{"formula": "CdAs2", "sg": "I4122", "case": "-2.25% uniaxial strain along [110]", "xc": "HSE06", "calculated band gap [eV]": 0.80, "lab value": "unstrained CdAs2 (I4122): band gap 1.0 eV (298 K)"}
{"formula": "orthorhombic GaAl2As3", "sg": "Immm", "xc": "PBEsol", "elastic Debye temperature θD [K]": 286.1}
{"formula": "rhombohedral Zr2InC", "sg": "R3m", "xc": "PBEsol", "remark": "without LO-TO splitting", "highest phonon wavenumber at q = 0 (without LO–TO splitting) [cm-1]": 585}
{"formula": "Rb2TeO3", "sg": "P321", "xc": "r2SCAN", "cell volume per atom [A^3/atom]": 23.0, "lab value": "Rb2TeO3 (C2/m): volume 22.73 Å³/atom (diffraction)"}
{"formula": "MgCN2", "sg": "R-3m", "case": "+0.5% biaxial strain in the (11-20) plane", "xc": "r2SCAN", "ΔE vs. the undeformed cell [meV atom⁻¹]": 0.413, "half-trace of the in-plane stress tensor (compression negative) [GPa]": 1.507}
{"formula": "tetragonal IrPtCu", "sg": "P4/nmm", "xc": "r2SCAN-L", "calculated band gap [eV]": 0.00}
{"formula": "trigonal TaVN", "sg": "P-3m1", "xc": "PET-MAD-S 1.6 (machine-learned potential)", "elastic stiffness coefficient c44 [GPa]": 45.12, "Poisson's ratio νH in the Hill approximation": 0.355, "aggregate compressional wave velocity VP [km/s]": 5.495, "transverse elastic wave velocity in the polycrystal [km/s]": 2.605, "elastic Debye temperature θD [K]": 382.4}
{"formula": "orthorhombic TaTiN2", "sg": "Pmc21", "xc": "PBEsol", "cell volume per atom [A^3/atom]": 12.3}